At the PBE0 level, a neutral vacancy on the Se sublattice (V$_{\mathrm{Se}}$) in WSSe (space group P-6m2, hexagonal) (calculated in a cell of 24 atoms) shows a calculated widest DOS gap near the Fermi level E$_{F}$ of 1.967 eV and a calculated ε(lowest unoccupied) − ε(highest occupied) of 1.967 eV. In the lab, WSSe (P3m1) shows an optical gap of 1.9 eV (film, 1 layer, 0 K, photoluminescence).
According to MACE-MPA-0+D3(BJ) (machine-learned potential), a Zr atom occupying a Hf lattice site (Zr$_{\mathrm{Hf}}$) (next to 6 Se) in HfSeS (space group P-3m1, trigonal) (site fraction 1/12) has a ΔE$_{sub}$ of 0.1 eV.